compound, space group, case, functional, result, expt.
monoclinic ZrO2, "P2_1/c, monoclinic", Ta–Ge defect pair (Ta_Zr–Ge_Zr), HSE06, (2+/+) double donor level above the valence band 0.31 eV; (2+/+) double donor level below the conduction band 4.89 eV; (+/−) transition level above the valence band 3.58 eV; (+/−) transition level below the conduction band 1.63 eV, -
rhombohedral PtS2, "R-3m, rhombohedral", S-site Cl, r2SCAN+rVV10 with HSE06 band edges, (+/0) donor level above the valence band 1.30 eV; (+/0) donor level below the conduction band 0.78 eV; (0/−) acceptor level above the valence band 1.83 eV; (0/−) acceptor level below the conduction band 0.24 eV, -
tetragonal YBi(PO4)2, "I-4m2, tetragonal", "interstitial H, in the growth regime where the defect forms most readily", r2SCAN with HSE06 band edges, formation energy (EF = Eg/2) 1.66 eV, -
tetragonal Rh2IrGa3, "P4/mmm, tetragonal", "(103)-oriented surface, Rh2IrGa3-terminated, with Rh2IrGa3 beneath", r2SCAN, mean in-plane tensile surface stress 5.0 N/m, -
Ag2ZnSiS4, Pc, Fe on Zn's site, DD-RSH-CAM, (+/0) donor level above the valence band 0.65 eV; (+/0) donor level below the conduction band 2.89 eV, -
WMo2, Fmmm, "(010) surface, ending in WMo2 over WMo2", r2SCAN, surface energy γ 3.2 J m-2, -
monoclinic La2ZnPdO6, "P2_1/c, monoclinic", "Zn on the La site, host decomposition products as atomic reservoirs", r2SCAN with HSE06 band edges, formation energy (EF = Eg/2) 2.25 eV, -
AlVO4, P-1, "(01-1) surface, ending in O over 2 O, from the bulk band edges", HSE06, ionization potential 8.5 eV, -
Cd8Te7Se, F-43m, "Se migration by the interstitial mechanism, path: the easiest that leads in all three directions", r2SCAN+rVV10 on a learned potential's paths, activation energy for migration in all three dimensions 0.42 eV, -
Sb2Se3, R-3c, "(01-12) surface, ending in Se over Sb, from the bulk band edges", HSE06, ionization potential 4.6 eV, "Sb2Se3 (orthorhombic, Pbnm setting, Pnma): ionisation energy 5.13 eV ((100) face, XPS valence band edge and secondary electron cut-off)"
triclinic Bi2S6O21, "P-1, triclinic", "Bi-site Sn, Wyckoff position 2i (0.33, 0.41, 0.72), at the chemical potential limit that most favours the defect", r2SCAN with HSE06 band edges, formation energy (EF = Eg/2) 0.87 eV, -
21R-SiC, "R3m, rhombohedral", "Si monovacancy, Wyckoff site 3a, (x, y, z) = (0, 0, 0.62), atomic chemical potentials minimizing the defect formation energy", r2SCAN with HSE06 band edges, formation energy (EF = Eg/2) 5.90 eV, -